Computed values

1. Ru₄Ge₃Si [R3]: GW (G0W0 from PBE) (remark: doubtful) calculated lowest direct band-gap energy E_dir 0.386 eV
2. W₄STe₇, two-dimensional crystal: DFT-PBE DOS within ~0.2 eV of EF 0.186 states/eV per atom
3. B2 YMg [Pm3̄m]: AM05 cell volume per atom 26.9 A^3/atom; vs observed: volume = 27.37 Å³/atom (diffraction)
4. P₄NI [P3m1]: DFT (LDA) (remark: doubtful) DOS within ~0.4 eV of EF 0.252 states/eV per atom
5. Ti₃SrBa₂O₉ [Cmmm]: SevenNet-0 (machine-learned potential) formation enthalpy -3.14 eV atom⁻¹
6. ZnBa₂S₃ [P6̄]: PBEsol+D3(BJ) (remark: doubtful) hole conductivity effective mass (directional harmonic mean) 1.130 m₀
7. perovskite RbMnF3 [Pm-3m]: HSEsol largest atomic spin magnetic moment 4.610 Bohr magnetons
8. Al₂O₃ [R3̄], biaxial ε∥ = -4.5%, (0001) plane: DFT-PBEsol CBM effective mass 0.42 m₀
9. perovskite KMgF3 [Pm-3m]: DFT-HSE06 calculated lowest direct band-gap energy E_dir 9.832 eV
10. Zn₃CdMg₂Se₆ [P3m1], biaxial ε∥ = +1%, (112̄0) plane: CHGNet 0.3.0+D3(BJ) (machine-learned potential) cell volume per atom 24.8 A^3/atom
11. FePtNi6 [Pmm2]: DFT-PBEsol DOS within ~0.2 eV of EF 1.319 states/eV per atom, spin polarization ratio near the Fermi energy -72.71 %, largest atomic spin magnetic moment 2.982 Bohr magnetons
12. Zn₂MgO₃ [I4̄m2], biaxial ε∥ = -2.4%, (001) plane: vdW-DF-C09 cell volume per atom 11.8 A^3/atom
13. Sc₂TiMg [Pmm2], under 8 GPa: DFT-PBE DOS within ~0.2 eV of EF 1.476 states/eV per atom
14. TlZr₂C [P6₃/mmc], biaxial ε∥ = -3%, (112̄0) plane: PET-OMAD-S (machine-learned potential) total energy per atom referenced to zero strain 26.55 meV atom⁻¹, average of the two in-plane principal stresses (tension taken as positive) -8.136 GPa
15. Co₃RuSi₄ [R3], biaxial ε∥ = +4.5%, (101̄0) plane: DFT-PBEsol (remark: doubtful) total energy per atom referenced to zero strain 52.55 meV atom⁻¹
16. Ni₂GeSi [Pmn2₁], biaxial ε∥ = +1%, (010) plane: DFT-PBE cell parameter a 3.437 Å, b-axis lattice constant 5.276 Å, lattice parameter c 5.789 Å, crystallographic density Dx 6.900 g/cm^3, average nearest-neighbor distance 2.325 Å, shortest bond length from Ge to its first coordination sphere 2.364 Å